Calculated properties

Q: What does HSE06 give for SnWS4 in P-6m2 (remark: doubtful: the step to a band edge, which was taken from another method's bands, may not hold here)?
A: The calculated smallest direct gap is 1.750 eV.

Q: What does PBE0@PBE give for KBe2BO3F2 in R32 (initialized in the C2 phase)?
A: The calculated smallest direct gap is 8.837 eV.
Measurements on it find an optical gap of 8.43 eV (UV absorption edge).

Q: What does r²SCAN+D3(BJ)-ATM give for ScInSiGeO7 in P1 ((001) biaxial strain, ε = +1.2%)?
A: The calculated smallest direct gap is 3.957 eV.

Q: What does LDA give for orthorhombic indium monosulfide in Pnnm?
A: The calculated smallest direct gap is 1.415 eV.
When InS (Pnnm) is measured, the smallest direct gap is 2.58 eV (orthorhombic, single crystal, 10 K, optical absorption).